[PET-MAD-S 1.6 (machine-learned potential)] Nb2P3 (space group Cmcm): softest optical mode frequency at q = 0 (negative if unstable) = 76.90 1/cm
[DFT-PBEsol] fergusonite GdNbO4, +2% biaxial strain in the (001) plane: maximum first-shell bond length around oxygen = 1.904 Å, ε⊥ (normal to the (001) plane) = -1.827 %
[DFT-PBEsol] RuNi3Co2 (space group P3m1): net spin moment = 0.7 μB/atom
[DFT-r2SCAN] Nb5Ru (space group Cmmm): formation energy = -0.2 eV per atom
[vdW-DF-cx] CaV2O6 (space group P-31m): computed VBM–CBM gap = 1.8 eV
[vdW-DF-cx] ordered Cu5Al0.5In0.5 (space group P-62m): mean atomic volume = 12 Å^3/atom
[PBEsol+U] K2UF6 (space group P-62m): net spin moment = 0.2 μB/atom
[MACE-MPA-0 (machine-learned potential)] ScAgLiAl (space group F-43m): shear modulus (VRH average) = 38.45 GPa, polycrystalline Young's modulus (Hill) = 97.51 GPa, elastic modulus C11 = 95.59 GPa, elastic modulus C12 = 57.33 GPa, elastic modulus C44 = 61.15 GPa, νH = 0.268
[DFT-HSE06] Ta8Co2AlGa (space group P422), -3% biaxial strain in the (001) plane, other dimensions held: computed VBM–CBM gap = 0.0 eV
[PET-OMAD-S (machine-learned potential)] Ga2Al4N3As3 (space group P3m1), +1.6% uniaxial strain along [1-100]: mean atomic volume = 16 Å^3/atom
[PET-OMAD-S+D3(BJ) (machine-learned potential)] InGa7Se7S (space group P3m1), +1% biaxial strain in the (0001) plane: mean atomic volume = 23 Å^3/atom
[MACE-MPA-0 (machine-learned potential)] LuPd2Sb (space group Fm-3m): formation energy = -0.9 eV per atom
[SOGGA] Nb2WGe2 (space group P4/mbm): formation energy = -0.3 eV per atom
[r2SCAN+D3(BJ)-ATM] TiPt2S2Se4 (space group P3m1), at 1 GPa: computed VBM–CBM gap = 0.0 eV
[PET-OMAD-S (machine-learned potential)] Ti3Au3Zn3Al2Ga (space group P-1), P-1 order with 44% unlike pairs: relative energy vs. the P-1 ordering with 67% heteroatomic pairs = -2.005 meV/atom
[MS-PBEl] NaCl-type HgO, started as I4/mmm: reflectance (589 nm) = 29.89 %, 589 nm refractive index = 2.812, extinction coefficient k at 589 nm = 1.230, 193 nm refractive index = 1.166, extinction coefficient k at 193 nm = 1.363; vs expt.: HgO (montroydite, orthorhombic, Pnma): refractive index 2.5 (at 589 nm, single value)
[DFT-PBEsol] Cu2SnTe3 (space group Cc), Cc order: mean atomic volume = 28 Å^3/atom
[SevenNet-l3i5 (machine-learned potential)] VZnCd2Ga3 (space group C2/m): formation energy = 0.0 eV per atom
[DFT-PBEsol] Cs2RbRhO6 (space group Fm-3m), -1% biaxial strain in the (001) plane (remark: doubtful: the average over energy may be far from the value at the Fermi level itself, and can even change the other way): electronic DOS in a window of about ±0.2 eV centered on the Fermi energy = 1.304 states/eV per atom
[HSE12s] MoAl5 (space group R-3c): mean atomic volume = 15 Å^3/atom; vs expt.: volume 15.47 Å³/atom (diffraction)
[HSE12] Ta7Ru (space group I4/mmm): computed VBM–CBM gap = 0.0 eV
[DFT-r2SCAN] RhPdNi2Ga2 (space group P4mm): electronic DOS in a window of about ±0.2 eV centered on the Fermi energy = 0.690 states/eV per atom
[DFT-HSE06] MnPd (space group P4/mmm) (remark: not the ground state): net spin moment = 2.3 μB/atom
[DFT-HSE06] Co3Ni5 (space group I-4m2), on the lattice of Rh3Ni5: electronic DOS in a window of about ±0.2 eV centered on the Fermi energy = 0.353 states/eV per atom, electron spin polarization in an energy window around EF = -35.98 %, maximum local spin moment = 2.330 μ_B
[r2SCAN+rVV10] MgY3Al2 (space group P4/mmm): computed VBM–CBM gap = 0.0 eV
[r2SCAN+rVV10] PtPd2NiGe4 (space group Pm): electronic DOS in a window of about ±0.2 eV centered on the Fermi energy = 0.284 states/eV per atom
[DFT-PBEsol] BaAuP (space group P-6m2), +1% uniaxial strain along [0001]: electronic DOS in a window of about ±0.2 eV centered on the Fermi energy = 0.185 states/eV per atom, total energy per atom referenced to zero strain = 0.656 meV/atom, uniaxial stress (tension positive) = 0.749 GPa
[DFT (LDA)] Pd5PbSb (space group P4/mmm) (remark: doubtful: it includes the strain energy of another functional's geometry): formation energy = -0.3 eV per atom
[OFR2] TiAl7 (space group Fm-3m), +2% biaxial strain in the (001) plane, other dimensions held: electronic DOS in a window of about ±0.2 eV centered on the Fermi energy = 0.654 states/eV per atom, total energy per atom referenced to zero strain = 7.960 meV/atom, half-trace of the in-plane stress tensor (compression negative) = 4.199 GPa
[DFT-PBEsol] V5Sb4 (space group I4/m): mean atomic volume = 18 Å^3/atom
[r2SCAN-L] ordered Mg0.2Hg0.8S (space group P63mc) (remark: doubtful: it includes the strain energy of another functional's geometry): formation energy = -0.4 eV per atom
[DFT-PBEsol] IrCuAl2 (space group Cmme): mean atomic volume = 13 Å^3/atom